DFT results

Calculations on monoclinic LiAsSe$_2$(110) surface (C2/m, No. 12) (10.8 Å film) with HSE06@PBE yield an electron affinity of 4.45 eV.

Calculations on the (11-20) surface of rhombohedral potassium hexafluoroarsenate(V) (R-3, No. 148) (3.7 Å film) with r2SCAN yield an electron affinity of 3.12 eV.

Calculations on the (100) surface of Al5P4As (Imm2) (7.8 Å film) with vdW-DF-cx yield an electron affinity of 4.14 eV.

Calculations on the (010) surface of MgHf2O5 (Cmcm) (10.3 Å film) with LAK yield an electron affinity of 3.69 eV.

Calculations on matlockite-type PbFBr(100) surface (4.1 Å film) with rev-vdW-DF2 yield an electron affinity of 3.59 eV.

With r2SCAN, we obtain for the (111) surface of vacancy-ordered double perovskite rubidium hexabromostannate(IV) (12.3 Å film) an electron affinity of 4.72 eV.

With r2SCAN, we obtain for trigonal CaMg$_2$Bi$_2$(0001) surface (P-3m1, No. 164) (22.8 Å film) an electron affinity of 2.64 eV.

Calculations on tetragonal ordered In$_{0.8}$Al$_{0.2}$As(100) surface (I-4m2, No. 119) (4.3 Å film) with PBEsol yield an electron affinity of 3.70 eV.

With PBE, we obtain for rhombohedral ordered Cd$_{0.5}$Zn$_{0.5}$S(11-20) surface (R3m, No. 160) (6.0 Å film) an electron affinity of 3.97 eV.

With PBEsol, we obtain for wurtzite aluminum monophosphide(11-20) surface (3.9 Å film) an electron affinity of 3.86 eV.

With PBEsol, we obtain for β-tritin tetranitride(0001) surface (6.9 Å film) an electron affinity of 5.07 eV.

Calculations on hexagonal elemental tin(0001) surface (P6$_3$/mmc, No. 194) (7.5 Å film, hydrogen-capped) with PBE yield an electron affinity of 4.63 eV.

Calculations on orthorhombic ordered Ge$_{0.5}$Si$_{0.5}$O$_2$(010) surface (Cmmm, No. 65) (9.2 Å film) with PBEsol yield an electron affinity of 5.53 eV.

With PBE+D3(BJ), we obtain for a sheet of monoclinic InSe (C2/m) (3 layers) an electron affinity of 4.14 eV. As measured, InSe (layered, R3m) has an electron affinity of 4.45 eV (few layers).

Calculations on the (100) surface of rutile GeO2 (P42/mnm) (6.7 Å film) with PBEsol+D3(BJ) yield an electron affinity of 6.30 eV.

With PBEsol, we obtain for rhombohedral ordered KCl$_{0.8}$Br$_{0.2}$(11-20) surface (R-3m, No. 166) (9.1 Å film) an electron affinity of 1.64 eV.

With PBE, we obtain for rhombohedral Al$_2$CTe(11-20) surface (R3m, No. 160) (5.5 Å film) an electron affinity of 4.16 eV.

Calculations on trigonal SnGe$_2$SeTe$_2$(11-20) surface (P3m1, No. 156) (8.4 Å film) with PBEsol yield an electron affinity of 4.11 eV.

Calculations on the neutral S$_{Sn}$ defect in a sheet of stannic sulfide (36-atom cell) with PBEsol yield an electron affinity of 5.26 eV.

With LDA, we obtain for the (110) surface of Si (Ia-3) (11.8 Å film, hydrogen-capped) an electron affinity of 4.33 eV.

With PBE, we obtain for the (110) surface of chalcopyrite ZnGeAs2 (I-42d) (6.1 Å film) an electron affinity of 4.84 eV. Experiment gives ZnGeAs2 (chalcopyrite, I-42d) an electron affinity of 4.2 eV.

With PBE, we obtain for trigonal germanium disulphide(10-11) surface (P3$_2$21, No. 154) (8.0 Å film) an electron affinity of 5.39 eV.

Calculations on the (010) surface of BaSeS (Cc) (7.2 Å film) with PBE+D3(BJ) yield an electron affinity of 2.66 eV.

With LDA, we obtain for an isolated sheet of rhombohedral SbScSeTe$_2$ (R3m, No. 160) (2 layers) (remark: doubtful) an electron affinity of 3.45 eV.

Calculations on α-gallium sesquioxide(0001) surface (R-3c, No. 167) (9.0 Å film) with PBEsol yield an electron affinity of 4.06 eV. When Ga2O3 (C2/m) is measured, the electron affinity is 4 eV (approximate).

With PBEsol+D3, we obtain for an isolated sheet of tellurium(I) iodide an electron affinity of 4.69 eV.

With PW91, we obtain for a sheet of GeSSe (remark: doubtful) an electron affinity of 5.98 eV.

Calculations on the (11-20) surface of alpha-GeTe (R3m) (12.5 Å film) with PBEsol yield an electron affinity of 4.15 eV. Experimentally, GeTe (R3m) has an electron affinity of 4.2 eV (2e+20 carriers per cm³, from Al-Al2O3-GeTe junction, tunnelling).

With revPBE, we obtain for the (001) surface of rock-salt ScN (Fm-3m) (6.8 Å film) an electron affinity of 3.17 eV.

With LDA, we obtain for an isolated sheet of rhombohedral ordered Zn$_{0.75}$Cd$_{0.25}$Cl$_2$ (R-3m, No. 166) (1 layer) an electron affinity of 3.32 eV.

With r²SCAN+D4, we obtain for an isolated sheet of rhombohedral Sb$_2$SeTe$_2$ (R3m, No. 160) (1 layer) (remark: doubtful) an electron affinity of 4.57 eV.

With PBEsol, we obtain for trigonal GaAl$_2$AsSb$_2$(11-20) surface (P3m1, No. 156) (4.3 Å film) an electron affinity of 3.52 eV.